Computed values

When Zr2N2O (Cc) is calculated with DFT (PBEsol), the formation energy from the elements is -2.20 eV per atom.

When PtAg3 intermetallic (Pm-3m) is calculated with PW91, the near-Fermi-level density of states (DOS, window half-width ≈ 0.2 eV) is 0.326 states/eV per atom and the mean Fermi speed is 8.687 10⁵ m/s.

When copper lead titanium oxide (Cu2PbTiO4) (I-4m2) is calculated with DFT (PBE) (remark: doubtful), the near-Fermi-level density of states (DOS, window half-width ≈ 0.2 eV) is 0.326 states/eV per atom.

When Au5Sn (R32) (+0.8% biaxial strain in the (10-10) plane) is calculated with DFT (PBEsol), the calculated bandgap energy is 0.00 eV. Measurements on unstrained Au5Sn (R32) find a band gap of 0 eV (a metal, no gap).

We ran PET-OMat-S (machine-learned potential) on tungsten niobium vanadium oxide (WNbV2O8) (Cmmm) (remark: doubtful: it relaxed to a cell whose proportions differ from the given one's by over 8%) and found that its incompressibility is 201 GPa.

When tantalum tungsten molybdenum nitride (TaWMoN3) (R3) (+0.75% biaxial strain in the (0001) plane) is calculated with r2SCAN meta-GGA (remark: without LO-TO splitting), the highest optical phonon frequency at Γ is 548 cm-1.

When Ag3Cu3Sn2 intermetallic (Amm2) is calculated with DFT (PBE), the maximum distance from Sn to its first-shell neighbors is 3.298 angstrom.

When natrite (sodium carbonate) (+2% biaxial strain in the (010) plane) is calculated with PET-OMAD-S+D3(BJ) (machine-learned potential), the average volume per atom is 11.4 A^3/atom. Experimentally, unstrained Na2CO3 (C2/m) has a volume of 11.56 Å³/atom (295 K, diffraction).